Calculated properties

rock-salt tin antimonide
functional: DFT-r2SCAN
calculated energy band gap: 0.00 eV
measured: SnSb (alloy, R-3m): band gap = 0 eV (metallic, no gap)

Li2HgSnTe4 (I-42m)
functional: DFT-HSE06
calculated energy band gap: 1.27 eV

GeSi2O6 (C2/c)
functional: an optimally tuned hybrid with spin-orbit coupling
calculated energy band gap: 8.87 eV

ScTiRu2 (Fm-3m)
functional: DFT-r2SCAN
calculated energy band gap: 0.00 eV

ordered Mg0.2Zn0.8S (I-4)
functional: DFT-r2SCAN
calculated energy band gap: 2.96 eV

CdAlBiTe (R3m)
functional: r2SCANh
calculated energy band gap: 0.80 eV

calcite-type aluminum orthoborate
functional: r2SCAN+rVV10
calculated energy band gap: 6.88 eV

BiSbTeSe2 (R3m)
functional: DFT-HSE06
calculated energy band gap: 0.74 eV
measured: BiSbTeSe2 (alloy, R-3m): band gap = 0.26 eV (5 K, onset of infrared transmittance)

rock-salt-derived Mg2NbN3 (C2/m)
functional: DD-r2SCANH with spin-orbit coupling
calculated energy band gap: 1.89 eV

CaPr2Si2 (P4/mbm)
functional: DFT-r2SCAN
remark: 4f levels left out
calculated energy band gap: 0.00 eV

trirutile Cr2WO6
functional: DFT-HSE06
calculated energy band gap: 2.83 eV

PtSnTe (Pca21)
functional: DFT-r2SCAN
calculated energy band gap: 0.06 eV

K2PdS2 (Immm)
functional: r2SCAN+rVV10
calculated energy band gap: 1.30 eV

RbPrTe4 (P4/nbm)
functional: DFT-HSE06
remark: 4f levels left out
calculated energy band gap: 0.82 eV

lead-tin yellow type I (Pb2SnO4) (P42/mbc)
functional: DFT-HSE06
calculated energy band gap: 3.26 eV

Sc2O (R-3m)
functional: r2SCAN+rVV10
calculated energy band gap: 0.00 eV

Sc2Zr3Ge4 (Pnma)
functional: DFT-r2SCAN
calculated energy band gap: 0.00 eV

B2 YIr
functional: DFT-r2SCAN
calculated energy band gap: 0.00 eV

Mg2Ga2Se2S3 (P-3m1)
functional: DFT-HSE06
calculated energy band gap: 2.47 eV

InGaN2 (P3m1)
functional: DFT-HSE06
calculated energy band gap: 1.45 eV
measured: In0.5Ga0.5N (alloy, wurtzite, P63mc): band gap = 1.75 eV (film, 295 K, optical absorption)

OsPS (P21/c)
functional: DFT-HSE06
calculated energy band gap: 1.66 eV

sodium cyanate (NaOCN) (R3m)
functional: DFT-HSE06
calculated energy band gap: 5.98 eV

o-phosphorus(V) oxide
functional: DFT-HSE06
calculated energy band gap: 7.63 eV
measured: P2O5 (amorphous): optical gap = 8.6 eV (UV absorption edge)

Cu3ScSe3 (R-3)
functional: DD-r2SCANH with spin-orbit coupling
calculated energy band gap: 1.41 eV